(001) HfTiO4 surface [C2/m], 6.5 Å film / optB88-vdW / ionization potential: 8.53 eV
EuGe2-type BaSi2 / PBE / lattice constant a: 4.083 Å / lattice constant c: 5.348 Å / density: 4.162 g/cm³ / mean distance to the nearest neighbour: 2.741 Å / shortest distance between two atoms: 2.450 Å [experiment: a = 4.065, c = 5.347 Å (polycrystal, powder XRD), density 4.26 g/cm³ (high-pressure form, EuGe2 type)]
Nb2SC MAX phase [P63/mmc], neutral C interstitial, 32-atom cell, from the pure elements / PBEsol / defect formation energy: 3.60 eV
MgZn2O3 [P3m1] / HSE06 / calculated band gap: 3.00 eV [experiment: MgZn2O3 (alloy, P63mc): band gap 3.99 eV (film, optical transmission)]